Simulation summary

crystal	symmetry	case	theory	result	expt.
InGa₂Al₃As₅P	Cm	-	MACE-MPA-0+D3(BJ) (machine-learned potential)	volume 23.2 Å³ per atom	-
(11-20) Sn₄C₃Ge surface	R3m	d_slab = 7.5 Å	PBE	calculated smallest direct gap 0.502 eV	-
hexagonal gallium telluride	-	-	PBE+D3(BJ)	volume 30.0 Å³ per atom	GaTe (C2/m): volume = 29.94 Å³/atom (diffraction)
Al₁₀Sb₅PAs₄	P1	-	PET-MAD-S 1.6 (machine-learned potential)	formation energy -0.41 eV per atom	-